At the HSE06+D3(BJ) level, GaIBr [C2/m] shows a volume of 35.6 Å³/atom.

At the HSE06 hybrid DFT level, Sr$_{2}$CAs$_{2}$ClBr [#8] shows a volume of 29.9 Å³/atom.

According to optB88-vdW, NaSrInF$_{6}$ (sodium strontium indium fluoride) [#149] (pressure: 2.5 GPa) has a volume of 15.5 Å³/atom.

At the SevenNet-0 (machine-learned potential) level, Ta$_{2}$V$_{4}$AsP$_{5}$ [#8] shows a volume of 14.6 Å³/atom.

According to HSE06 hybrid DFT, Sr$_{3}$CuAg$_{2}$As$_{3}$ (strontium copper silver arsenide) [#155] has a lowest optical phonon at the zone centre (negative if imaginary) of 68.92 cm⁻¹.

According to r2SCAN meta-GGA, InGa$_{3}$P$_{2}$Sb$_{2}$ [#115] has an elastic constant C33 of 101.9 GPa, an elastic constant C44 of 44.27 GPa, a Poisson's ratio (Hill average) of 0.256, a Vickers hardness (empirical estimate) of 5.622 GPa, a longitudinal speed of sound in a polycrystal of 4.720 km/s and a transverse speed of sound in a polycrystal of 2.703 km/s.

According to HSE06 hybrid DFT, BeCdGe$_{2}$Bi$_{4}$ [#82] has a density of states within about 0.2 eV of the Fermi level of 0.048 states/eV per atom.

At the DFT (PBEsol) level, Al4PAs2Sb [I-42m] (+2% uniaxial strain along [100]) shows a lowest optical phonon at the zone centre (negative if imaginary) of 84.84 cm⁻¹, a mean lattice thermal conductivity at 300 K of 30.06 W/(m K), a lattice thermal conductivity across the c axis at 300 K of 31.15 W/(m K), a lattice thermal conductivity along the c axis at 300 K of 27.86 W/(m K) and a mean lattice thermal conductivity at 300 K with a single isotope of each element of 30.45 W/(m K).

According to vdW-DF3-opt2, YPd$_{2}$Al$_{3}$ intermetallic [#191] (remark: without LO-TO splitting) has a highest zone-center phonon of 453 cm-1.

According to Stillinger-Weber (force field), HgZn$_{3}$Se$_{3}$Te [#156] (remark: without LO-TO splitting) has a highest zone-center phonon of 326 cm-1.

According to HISS, Ti2NiH2 [I4/mmm] (remark: doubtful: it relaxed to a cell whose proportions differ from the given one's by over 8%) has a volume of 9.4 Å³/atom.

At the r2SCAN meta-GGA level, RbCdAlBr$_{6}$ (rubidium cadmium aluminum bromide) [#149] shows a density of 3.721 g/cm³, a mean distance to the nearest neighbour of 2.653 Å, a lattice constant a of 6.882 Å, a lattice constant c of 7.662 Å and a mean distance from the Al site to its 6 nearest neighbours of 2.523 Å.

At the r2SCAN meta-GGA level, Li$_{2}$ThSnSe$_{4}$ (lithium thorium tin selenide) [#10] (ε$_{biax}$ = -2% in the (001) plane) (remark: without LO-TO splitting) shows a highest zone-center phonon of 247 cm-1.

According to MACE-MPA-0 (machine-learned potential), wurtzite CdO [P63mc] (+2% uniaxial strain along [1-100]) has a volume of 17.1 Å³/atom. In the lab, unstrained CdO (Fm-3m) shows a volume of 12.94 Å³/atom (diffraction).

At the r²SCAN+D3(BJ) level, AuCN [#183] shows a calculated smallest direct gap of 1.552 eV.

At the DFT-LDA level, defect chalcopyrite ZnGa2Se4 [I-4] shows a formation energy of -0.61 eV/atom.

At the r2SCAN meta-GGA level, AgZnSbO$_{4}$ [#82] (remark: doubtful) shows a hole mass (harmonic mean over directions) of 2.637 m_e.

According to r2SCAN meta-GGA, AgGaSeTe [#9] (remark: without LO-TO splitting) has a highest zone-center phonon of 229 cm-1.

According to r²SCAN+rVV10, IrPt$_{2}$Pd intermetallic [#123] has a volume of 14.7 Å³/atom.

At the HSE06 hybrid DFT level, Nb$_{2}$GaSb$_{3}$ (niobium gallium antimonide) [#115] shows a bulk modulus of 130 GPa.

At the HSE06 hybrid DFT level, LaTi$_{2}$Ga$_{2}$ intermetallic [#139] (at the lattice parameters of LaSc$_{2}$Ga$_{2}$) shows a magnetic moment of 0.63 μB/atom.

According to r2SCAN meta-GGA, Sc$_{4}$GeO$_{8}$ [#12] has a mean electronic relative permittivity of 4.080 and a long-wavelength refractive index (mean over directions) of 2.020.

According to r²SCAN+SOC, ZrMoC$_{2}$ (zirconium molybdenum carbide) [#160] has a formation energy of -0.53 eV/atom.

At the DFT (PBEsol) level, CuAuCdSnTe$_{4}$ [#82] shows a bulk modulus of 51 GPa.

At the DFT-LDA level, Mg2CdZn3Te6 [P3m1] shows a volume of 30.3 Å³/atom.

According to DFT (PBEsol), HgPb2ICl3 [Cm] (remark: doubtful: the cell and its end members may not have kept one structure) has an energy of mixing from HgPb2Cl4 and HgPb2I4 in the C2/m structure of 2.957 meV/atom.

At the PET-MAD-S 1.6 (machine-learned potential) level, PdAl2 [Fm-3m] shows a lowest optical phonon at the zone centre (negative if imaginary) of 233.2 cm⁻¹.

According to vdW-DF-cx, B20 PdAl (ε$_{biax}$ = +2% in the (001) plane) has a volume of 14.7 Å³/atom.

At the HSE06 hybrid DFT level, Mg$_{5}$S$_{4}$Te [#119] shows an electron effective mass of 0.28 m_e.

At the DFT (PBEsol) level, InLaPt$_{2}$Al$_{2}$ intermetallic [#164] shows a formation energy of -0.83 eV/atom.

At the DD-r²SCANH level, monoclinic CaC$_{2}$-III shows a calculated band gap of 4.65 eV.

At the BLYP level, GaVO4 [I-4] shows a calculated smallest direct gap of 3.142 eV.